HfN (P63/mmc), -2.25% uniaxial strain along [0001], other dimensions held by r2SCAN (remark: doubtful) => mean Fermi speed 5.218 10⁵ m/s
HfZrTiN3 (P2_1/m) by optB88-vdW => electronic density of states near the Fermi level (within about 0.4 eV) 0.356 states/eV per atom
Pd2B (I4/mcm), cell parameters taken from Co2B by PBEsol => elastic constant C33 1238 GPa, elastic constant C44 147.7 GPa, Poisson's ratio from the Hill-averaged bulk and shear moduli 0.401, longitudinal wave velocity of the polycrystalline aggregate 8.986 km s⁻¹, shear sound speed (polycrystalline) 3.661 km s⁻¹, Debye temperature from elastic constants 607.4 K
Ni12AlSi3 (P4/mmm) by MACE-MPA-0 (machine-learned potential) => modulus of rigidity (Hill average) 90.93 GPa, Young's modulus E in the Hill approximation 235.9 GPa, elastic constant C11 262.3 GPa, elastic constant C12 158.8 GPa, elastic constant C13 157.6 GPa, elastic constant C33 271.0 GPa
Ba2TaSnO6 (P4/mmm) by PBEsol => bulk modulus 131 GPa
VAl4 (I4/m) by PBEsol => electronic density of states near the Fermi level (within about 0.2 eV) 0.629 states/eV per atom
In2GaPAs2 (Imm2) by MACE-MPA-0 (machine-learned potential) => modulus of rigidity (Hill average) 26.46 GPa, Young's modulus E in the Hill approximation 69.10 GPa, Poisson's ratio from the Hill-averaged bulk and shear moduli 0.306, HV (empirical estimate) 3.995 GPa, longitudinal wave velocity of the polycrystalline aggregate 4.345 km s⁻¹, shear sound speed (polycrystalline) 2.298 km s⁻¹
ordered Cd0.6Mg0.4Te (R3m), (0001) in-plane biaxial strain of +1.6% by r2SCAN => directionally averaged hole effective mass (harmonic mean) 0.319 m₀, elastic strain energy 3.629 meV/atom, average in-plane stress (σxx + σyy)/2 (tensile > 0) 1.104 GPa
Ni3AuCu2Sn2 (Amm2) by SevenNet-l3i5 (machine-learned potential) => modulus of rigidity (Hill average) 29.46 GPa, Young's modulus E in the Hill approximation 82.17 GPa, Poisson's ratio from the Hill-averaged bulk and shear moduli 0.395, longitudinal wave velocity of the polycrystalline aggregate 4.014 km s⁻¹, shear sound speed (polycrystalline) 1.673 km s⁻¹, Debye temperature from elastic constants 230.8 K
SrTl2Se2O8 (R-3m) by HSE06 => average electron effective mass 1.13 m₀
Ni2In (Cmcm), ε_[100] = +3%, uniaxial by PET-MAD-S 1.6 (machine-learned potential) => average volume per atom 13.6 Å^3/atom; vs measured: unstrained Ni2In (P63/mmc): volume = 12.97 Å³/atom (diffraction)
Mn2HgGa (P4/mmm) by r2SCAN (remark: doubtful) => formation enthalpy 0.00 eV atom⁻¹
rhombohedral perovskite BiAlO3 by HSE06 => average volume per atom 11.1 Å^3/atom
Rb3SF (Pm-3m) by HSE06 => onset of the high-absorption region (α ≥ 10/μm) 4.207 eV, reflectivity at 589 nm 8.569 %, RI at 589 nm 1.828, optical extinction coefficient at a wavelength of 589 nm 0.000, RI at 193 nm 1.262, optical extinction coefficient at a wavelength of 193 nm 1.124
Rb2KCu3As2 (R-3m) by HSE06 => onset of the high-absorption region (α ≥ 10/μm) 2.709 eV, reflectivity at 589 nm 22.47 %, RI at 589 nm 2.803, optical extinction coefficient at a wavelength of 589 nm 0.004, RI at 193 nm 1.315, optical extinction coefficient at a wavelength of 193 nm 1.299
Co3CuInBi (P3m1) by PBEsol => density 11.18 g/cc, ⟨dNN⟩ 2.552 Å, length of lattice vector a 4.280 Å, cell length c 5.284 Å, avg. 1NN shell distance (Co site) 2.750 Å
Rb2TlTb3S6 (C2/m) by HSE06 => maximum local spin moment 5.987 μB
FeIr2Zn (R-3m), ↑↑↓↓ spin order by HSE06 => maximum local spin moment 3.432 μB
rhombohedral sodium nickel oxide by r2SCAN => net magnetic moment μ 0.25 μB per atom
C8H6N2S6 (P2_1/c) by mTASK => calculated band gap Eg 1.17 eV
RbNiO6I (P312), under an applied pressure of 1.5 GPa by r2SCAN => onset of the high-absorption region (α ≥ 10/μm) 1.973 eV, reflectivity at 589 nm 29.20 %, RI at 589 nm 3.093, optical extinction coefficient at a wavelength of 589 nm 0.850, RI at 193 nm 1.264, optical extinction coefficient at a wavelength of 193 nm 0.609
Ba2IrAu (R3m), -1.2% biaxial strain in the (0001) plane by LDA => mean Fermi speed 2.345 10⁵ m/s, elastic strain energy 4.007 meV/atom, average in-plane stress (σxx + σyy)/2 (tensile > 0) -1.528 GPa
Lu2Cu2SrPbS6 (Amm2), +0.75% uniaxial strain along [100] by PBEsol => average volume per atom 20.3 Å^3/atom
Ba2CrNbO6 (Fm-3m), ε_[111] = -1.6%, uniaxial by r2SCAN+rVV10 (remark: not the ground state) => average electron effective mass 0.61 m₀